DFT results

| Crystal | Symmetry | System | Theory | Remark | Result | lab value |
|---|---|---|---|---|---|---|
| orthorhombic O8Ti2WZr | Pmmm | - | r2SCAN | doubtful | density of states within about 0.4 eV of the Fermi level 0.424 states/eV per atom | - |
| Al2SiO5 | C2/c | - | PBE | - | formation energy -2.77 eV/atom | Al2SiO5 (sillimanite, Pnma): formation enthalpy -2585.8 kJ/mol (298.15 K) |
| trigonal BrPb2Sb | P3m1 | +1.5% biaxial strain in (0001), no Poisson relaxation | r2SCAN | - | energy relative to the unstrained cell 2.813 meV/atom; mean in-plane stress, positive in tension 0.780 GPa | - |
| hexagonal InS4SnTa2 | P-6m2 | [0001] axis strained uniaxially by +1.5% | PET-OMat-S (machine-learned potential) | - | volume 21.7 Å³/atom | - |
| SbBN2 | P-6m2 | - | LDA | doubtful: it includes the strain energy of another functional's geometry | formation energy 0.86 eV/atom | - |
| monoclinic MoS5Zr | Pm | under 6 GPa pressure | PBE | - | volume 20.9 Å³/atom | - |
| AlB3N3P | Pmm2 | - | GFN1-xTB (tight binding) | - | mean electron effective mass 0.72 m_e | - |
| rhombohedral ordered Hg0.5Zn0.5Se0.5Te0.5 | R3m | - | PBE | without LO-TO splitting | highest zone-center phonon frequency 193 cm-1 | - |
| orthorhombic Br2Cl4K2Os | Imm2 | under 2 GPa pressure | PBEsol | - | lattice constant a 6.839 Å; lattice constant b 9.479 Å; lattice constant c 6.796 Å; density 4.297 g/cm³; mean distance to the nearest neighbour 2.582 Å; shortest distance from Os to its first shell of neighbours 2.313 Å | - |
| monoclinic S2Se3TeZn6 | Cm | - | PBEsol | doubtful | hole mass (harmonic mean over directions) 0.274 m_e | - |
| hexagonal C2SiTi | P6_3mc | +0.8% (11-20) biaxial strain | PBE | - | volume 12.0 Å³/atom | - |
| monoclinic ordered Ge0.5Si0.5O2 | Cc | -1.6% (001) biaxial strain | PBEsol | - | mean electron effective mass 0.56 m_e | - |
| VN | P4/nmm | at 8 GPa | PBE | - | change in volume -2.539 % | - |
| Te2V | - | isolated sheet, ε_biax = +2% in plane | HSE06 | doubtful: this k-mesh is coarse for a metal | work function 5.13 eV | - |
| trigonal ordered CdS0.75Se0.25 | P3m1 | - | r2SCAN | - | theoretical smallest direct gap 1.267 eV | - |
| cubic Br3CsGe | Pm-3m | - | LDA | - | shear modulus (Hill average) 16.97 GPa; Young's modulus (Hill average) 42.95 GPa; elastic constant C11 67.55 GPa; elastic constant C12 12.04 GPa; elastic constant C44 12.07 GPa | - |
| orthorhombic Pb4Pt | Ccce | - | PET-OMat-S (machine-learned potential) | - | volume 29.0 Å³/atom | Pb4Pt (P4/nbm): volume 26.55 Å³/atom (diffraction) |
| η2-AlCu | - | +3% (001) biaxial strain | EAM (force field) | - | volume 13.7 Å³/atom | unstrained AlCu (C2/m): volume 14.03 Å³/atom (diffraction) |
| rhombohedral AlO3Sc | R32 | 43% unlike-species pairs, R3 ordering | mBJ | - | theoretical band gap 5.64 eV | - |
| monoclinic Cu7InO4 | C2/m | -2% (100) biaxial strain | MACE-MPA-0 (machine-learned potential) | - | energy relative to the unstrained cell 1.304 meV/atom; mean in-plane stress, positive in tension -0.626 GPa | - |
| trigonal I6TiV | P-31m | [0001] axis strained uniaxially by +1% | LDA | - | density of states within about 0.2 eV of the Fermi level 0.733 states/eV per atom; spin polarisation near the Fermi level 65.60 %; largest spin moment on one atom 2.013 μB | - |
| hexagonal Ge3La3Sc | P-6m2 | - | SevenNet-l3i5 (machine-learned potential) | - | elastic constant C44 37.45 GPa | - |
| monoclinic ordered Na0.5Li0.5VO3 | C2/c | +2% biaxial strain in (001), no Poisson relaxation | PET-OMat-S (machine-learned potential) | - | energy relative to the unstrained cell 1.729 meV/atom; mean in-plane stress, positive in tension 0.888 GPa | - |
| monoclinic InSe | - | - | LDA | - | bulk modulus 46 GPa | bulk modulus 44 GPa (equation-of-state fit) |